Simulation summary

Within PET-OMAD-S (machine-learned potential), In2GaTe2Se (space group Imm2) is found to have a G_Hill of 18.59 GPa, an aggregate Young's modulus Y (VRH) of 49.51 GPa, a Hill-averaged Poisson ratio of 0.332, a longitudinal wave velocity of the polycrystalline aggregate of 3.310 km s⁻¹, a polycrystalline transverse sound velocity of 1.661 km s⁻¹ and a ΘD (elastic) of 187.2 K.
Within MACE-MPA-0 (machine-learned potential), AgInSeTe (space group R3m) is found to have a G_Hill of 9.23 GPa, an aggregate Young's modulus Y (VRH) of 25.75 GPa, a c11 of 58.36 GPa, a c12 of 39.89 GPa, a c13 of 29.20 GPa and a c33 of 54.20 GPa.
Within PET-OMat-S (machine-learned potential), NbRhCoGa (space group F-43m) is found to have a G_Hill of 73.03 GPa, an aggregate Young's modulus Y (VRH) of 193.8 GPa, a c11 of 255.2 GPa, a c12 of 152.1 GPa, a c44 of 92.22 GPa and a Hill-averaged Poisson ratio of 0.327.
Within PET-MAD-S 1.6 (machine-learned potential), Ti2SnN (space group R3m) is found to have a G_Hill of 81.15 GPa, an aggregate Young's modulus Y (VRH) of 202.6 GPa, a c11 of 232.5 GPa, a c12 of 75.35 GPa, a c13 of 86.51 GPa and a c33 of 247.4 GPa.
NiPd3Pt4Sn4 (space group Cm) was studied in PET-OMat-S (machine-learned potential), where its G_Hill equals 38.45 GPa, its aggregate Young's modulus Y (VRH) equals 104.8 GPa, its highest Γ-point phonon frequency of the simulation cell equals 200.5 cm^-1, its Hill-averaged Poisson ratio equals 0.362, its longitudinal wave velocity of the polycrystalline aggregate equals 3.715 km s⁻¹ and its polycrystalline transverse sound velocity equals 1.727 km s⁻¹.
PdAu4Al (space group Amm2) was studied in SevenNet-0 (machine-learned potential) (remark: doubtful: it relaxed to a cell whose proportions differ from the given one's by over 8%), where its G_Hill equals 10.55 GPa, its aggregate Young's modulus Y (VRH) equals 30.88 GPa, its Hill-averaged Poisson ratio equals 0.464, its longitudinal wave velocity of the polycrystalline aggregate equals 3.227 km s⁻¹, its polycrystalline transverse sound velocity equals 0.841 km s⁻¹ and its ΘD (elastic) equals 110.9 K.
BaZrO3 (space group I4/mcm) was studied in r2SCAN (remark: doubtful: two programs disagree under PBEsol), where its G_Hill equals 95.63 GPa, its aggregate Young's modulus Y (VRH) equals 238.9 GPa, its c44 equals 84.62 GPa, its Hill-averaged Poisson ratio equals 0.249, its longitudinal wave velocity of the polycrystalline aggregate equals 6.809 km s⁻¹ and its polycrystalline transverse sound velocity equals 3.936 km s⁻¹. Experiment gives BaZrO3 (Pm-3m) a Young's modulus of 240.5 GPa (polycrystal, 96% dense, 298 K) and a Poisson's ratio of 0.237 (polycrystal, 96% dense, 298 K). Experiment gives BaZrO3 (cubic perovskite, Pm-3m) a shear modulus of 103 GPa.
In2Ga3AlSb6 (space group P-4m2) was studied in PBEsol, where its G_Hill equals 25.12 GPa, its aggregate Young's modulus Y (VRH) equals 64.08 GPa, its c11 equals 84.08 GPa, its c12 equals 23.17 GPa and its c13 equals 35.69 GPa.
Within SevenNet-0 (machine-learned potential), WPt2Ni2 (space group C2/m) (remark: doubtful: it relaxed to a cell whose proportions differ from the given one's by over 8%) is found to have a G_Hill of 59.59 GPa, an aggregate Young's modulus Y (VRH) of 165.8 GPa, a Hill-averaged Poisson ratio of 0.391, a longitudinal wave velocity of the polycrystalline aggregate of 4.441 km s⁻¹, a polycrystalline transverse sound velocity of 1.877 km s⁻¹ and a ΘD (elastic) of 264.9 K.
Within EAM (force field), Fe5Co6Al (space group Immm) is found to have a G_Hill of 67.14 GPa, an aggregate Young's modulus Y (VRH) of 178.3 GPa, a Hill-averaged Poisson ratio of 0.328, a longitudinal wave velocity of the polycrystalline aggregate of 5.778 km s⁻¹, a polycrystalline transverse sound velocity of 2.924 km s⁻¹ and a ΘD (elastic) of 430.7 K.
SrGeOSe2 (space group P212121) was studied in SevenNet-l3i5+D3(BJ) (machine-learned potential), where its G_Hill equals 11.65 GPa, its aggregate Young's modulus Y (VRH) equals 29.76 GPa, its Hill-averaged Poisson ratio equals 0.277, its longitudinal wave velocity of the polycrystalline aggregate equals 2.847 km s⁻¹, its polycrystalline transverse sound velocity equals 1.582 km s⁻¹ and its ΘD (elastic) equals 182.3 K.
Within PBEsol, LaScO3 (space group P21/m) is found to have a G_Hill of 47.14 GPa, an aggregate Young's modulus Y (VRH) of 122.6 GPa, a Hill-averaged Poisson ratio of 0.301, a longitudinal wave velocity of the polycrystalline aggregate of 5.784 km s⁻¹ and a polycrystalline transverse sound velocity of 3.088 km s⁻¹.
Within MACE-MPA-0 (machine-learned potential), Zr2Sn (space group P4/nmm) is found to have a G_Hill of 26.70 GPa, an aggregate Young's modulus Y (VRH) of 73.01 GPa, a c11 of 101.7 GPa, a c12 of 93.75 GPa, a c13 of 72.28 GPa and a c33 of 149.5 GPa.
Mg2LaPd2 (space group I4/mmm) was studied in PET-OMat-S (machine-learned potential), where its G_Hill equals 15.40 GPa, its aggregate Young's modulus Y (VRH) equals 42.94 GPa, its c11 equals 79.18 GPa, its c12 equals 60.15 GPa, its c13 equals 56.72 GPa and its c33 equals 108.7 GPa.
Within PET-OMat-S (machine-learned potential), Zr2Ti3VN8 (space group Cm) is found to have a G_Hill of 150.0 GPa, an aggregate Young's modulus Y (VRH) of 368.8 GPa, a highest Γ-point phonon frequency of the simulation cell of 717.9 cm^-1, a Hill-averaged Poisson ratio of 0.229, a longitudinal wave velocity of the polycrystalline aggregate of 8.732 km s⁻¹ and a polycrystalline transverse sound velocity of 5.176 km s⁻¹.
Within MACE-MPA-0 (machine-learned potential), Hf3TiAu4 (space group Fmm2) is found to have a G_Hill of 22.50 GPa, an aggregate Young's modulus Y (VRH) of 63.77 GPa, a highest Γ-point phonon frequency of the simulation cell of 171.7 cm^-1, a Hill-averaged Poisson ratio of 0.417, a longitudinal wave velocity of the polycrystalline aggregate of 3.245 km s⁻¹ and a polycrystalline transverse sound velocity of 1.226 km s⁻¹.